Simulation summary

We ran DFT (PBE) on TaTe4 (space group P4/mcc) and found that its length of lattice vector a is 6.614 Å, its c is 6.911 Å, its theoretical density is 7.594 g/cc, its mean nearest-neighbor separation is 2.894 Å and its minimum interatomic distance is 2.894 Å. Experimentally, TaTe4 (P4/mcc) has a = 6.515, c = 6.811 Å (X-ray diffraction).

We ran PBE+D3(BJ) on a Zn-on-Ga substitution (Zn_Ga) (next to 1 In and 3 Se) in ordered In₀.₂₅Ga₀.₇₅Se₀.₇₅S₀.₂₅ (space group P3m1, #156) (1/12 substitution) and found that its length of lattice vector a is 3.813 Å, its c is 15.59 Å, its mean distance between the dopant and its 4 nearest neighbours is 2.483 Å and its per-atom volume change ΔV/V0 is -1.395 %.

We ran DFT (PBEsol) on ordered Zn₀.₅Cd₀.₅Ga₀.₅Al₁.₅O₄ (space group R3m, #160) and found that its length of lattice vector a is 5.842 Å and its c is 14.54 Å.

When NiIrGe₂ (space group Pmn2₁, #31) is calculated with DFT (PBE), the length of lattice vector a is 3.629 Å, the unit-cell parameter b is 5.388 Å, the c is 6.146 Å, the theoretical density is 10.95 g/cc, the mean nearest-neighbor separation is 2.430 Å and the minimum interatomic distance is 2.430 Å.

When a (100) film of NaFeAs (about 14 Å thick (on the ordered crystal's own axes)) is calculated with DFT (PBEsol) (remark: doubtful), the length of lattice vector a is 3.861 Å, the unit-cell parameter b is 6.860 Å, the mean nearest-neighbor separation is 2.486 Å and the thickness t measured between outermost atomic centres is 12.56 Å.

When HgCd₂SeTe₂ (space group P3m1, #156) is calculated with DFT (PBEsol), the length of lattice vector a is 4.507 Å, the c is 11.03 Å, the theoretical density is 6.499 g/cc, the mean nearest-neighbor separation is 2.733 Å and the minimum interatomic distance is 2.665 Å.

When WNbS₄ (space group Pm, #6) is calculated with PBE+D3(BJ), the length of lattice vector a is 5.610 Å, the unit-cell parameter b is 3.231 Å, the c is 6.173 Å, the theoretical density is 6.306 g/cc, the mean nearest-neighbor separation is 2.417 Å and the average distance between S and its 3 nearest neighbours is 2.432 Å.

When an O-on-N substitution (O_N) in wurtzite gallium mononitride (space group P6₃mc, #186) (1/18 substitution) is calculated with DFT (PBEsol), the length of lattice vector a is 3.192 Å, the c is 5.211 Å, the mean distance between the dopant and its 4 nearest neighbours is 2.024 Å and the per-atom volume change ΔV/V0 is 1.221 %.